- monoclinic PuSbI$_{6}$ in C2, No. 5: r2SCAN+rVV10 net moment 0.62 μB/atom
- rhombohedral ZnMn$_{3}$O$_{7}$ in R$\bar{3}$, No. 148: r2SCAN+U net moment 0.82 μB/atom
- CaIrF6 in C2/m: r2SCAN+rVV10 net moment 0.00 μB/atom
- BaMo2(PO4)3 in R-3c: r2SCAN net moment 0.28 μB/atom
- trigonal Sr$_{7}$CaN$_{3}$ in P3m1, No. 156: r2SCAN+rVV10 net moment 0.05 μB/atom
- monoclinic BaV$_{4}$O$_{9}$ in P2/c, No. 13: r2SCAN+U net moment 0.00 μB/atom
- tetragonal Gd$_{2}$Mo$_{2}$O$_{7}$ in I4$_{1}$/a, No. 88: r2SCAN+U net moment 1.64 μB/atom; vs lab value: Gd2Mo2O7 (cubic pyrochlore, Fd-3m): saturation moment per atom 1.436 μB (powder, 2.5 K, magnetisation)
- nine-layer rhombohedral barium ruthenium trioxide: r2SCAN net moment 0.13 μB/atom; vs lab value: BaRuO3 (3C cubic perovskite, Pm-3m): saturation moment per atom 0.16 μB